Crystal & Space group & System & expt. & Theory & Volume [Å³ per atom] \\
\hline
α-FeSO$_{3}$·3H$_{2}$O & - & - & - & r2SCAN+U+rVV10 & 8.9 \\
BaMn$_{2}$O$_{4}$ (barium manganese oxide) & Pbcn, no. 60 & - & - & r2SCAN+U & 14.2 \\
Cu$_{2}$GeO$_{3}$ & Cc, no. 9 & - & - & r2SCAN & 12.4 \\
YNiC (yttrium nickel carbide) & P4$_{2}$/mmc, no. 131 & - & - & r2SCAN & 15.1 \\
Mn-Co-Al compound Mn$_{5}$Co$_{6}$Al & Cmmm, no. 65 & - & - & r2SCAN & 11.4 \\
rocksalt NdSb & - & - & volume 31.54 Å³/atom (diffraction) & r2SCAN & 32.8 \\
Li2MnB5O10 & P21/c & - & - & r2SCAN+U & 10.1 \\
Fe-Co-Pd compound FeCoPd$_{6}$ & P4/mmm, no. 123 & - & - & r2SCAN & 14.3 \\
La$_{4}$MgMo$_{2}$O$_{12}$ (lanthanum magnesium molybdenum oxide) & P$\bar{1}$, no. 2 & - & - & r2SCAN+U & 13.6 \\
AgMg$_{2}$AlS$_{4}$ (silver magnesium aluminum sulfide) & I$\bar{4}$2m, no. 121 & - & - & r2SCAN & 22.0 \\
Nd-Os-Ga compound Nd$_{2}$Os$_{2}$Ga & Immm, no. 71 & - & - & r2SCAN & 22.0 \\
Ta-Mn-Os compound Ta$_{4}$Mn$_{3}$Os & Pmmm, no. 47 & - & - & r2SCAN & 14.6 \\
MgZr$_{2}$H$_{6}$ (magnesium zirconium hydride) & P$\bar{3}$m1, no. 164 & - & - & r2SCAN & 9.0 \\
Y-Ni-Zn compound Y$_{4}$Ni$_{2}$Zn$_{3}$ & Cmmm, no. 65 & - & - & r2SCAN & 20.8 \\
Ca-La-Pt compound Ca$_{2}$LaPt$_{2}$ & P2$_{1}$/m, no. 11 & - & - & r2SCAN & 27.9 \\
Ag$_{3}$PS$_{4}$ & I$\bar{4}$2m, no. 121 & - & Ag3PS4 (Pmn21): volume 21.32 Å³/atom (diffraction) & HSE06 & 22.1 \\
Bi$_{2}$Sn$_{3}$Se$_{6}$ (bismuth tin selenide) & C2/m, no. 12 & no spin & - & optB86b-vdW & 28.3 \\
Sr-Hg-Sn compound SrHgSn & P6$_{3}$mc, no. 186 & - & - & r2SCAN+rVV10 & 28.6 \\
Hf$_{5}$Si$_{3}$ (hafnium silicide) & P6$_{3}$/mcm, no. 193 & - & - & r2SCAN & 18.3 \\
Sm$_{2}$PdO$_{4}$ (samarium palladium oxide) & P2$_{1}$/c, no. 14 & - & - & r2SCAN & 13.9 \\
CrTiO$_{4}$ (chromium titanium oxide) & I4$_{1}$md, no. 109 & - & - & r2SCAN+U & 10.0 \\
Gd$_{3}$MnO$_{7}$ (gadolinium manganese oxide) & Cmcm, no. 63 & - & - & r2SCAN & 12.4 \\
Sr-Ni-Ga compound Sr$_{3}$Ni$_{3}$Ga$_{4}$ & R3m, no. 160 & - & - & r2SCAN & 21.3 \\
Cu$_{3}$ScO$_{6}$ (copper scandium oxide) & Cmmm, no. 65 & - & - & r2SCAN+U & 10.2 \\
Sc-Au-Al compound ScAu$_{2}$Al & Fm$\bar{3}$m, no. 225 & - & - & r2SCAN & 17.6 \\
K$_{6}$Co$_{2}$O$_{5}$ (potassium cobalt oxide) & P4$_{2}$/mnm, no. 136 & - & volume 19.91 Å³/atom (293 K, diffraction) & r2SCAN+rVV10 & 19.1 \\
Sr3CrN3 & P63/m & - & - & r2SCAN & 19.6 \\
orthorhombic Ba$_{2}$SiO$_{4}$ & Pnma, no. 62 & - & volume 15.84 Å³/atom (diffraction) & r2SCAN & 16.0 \\
Ca4Mg3H14 & P-62m & - & - & r2SCAN & 10.9 \\
CsSbO2 & C2/c & - & - & r2SCAN & 24.1 \\
epsilon-Al$_{8}$Fe$_{5}$ & - & - & - & r2SCAN & 13.1 \\
YUS$_{2}$ (yttrium uranium sulfide) & R$\bar{3}$m, no. 166 & - & - & r2SCAN & 21.5 \\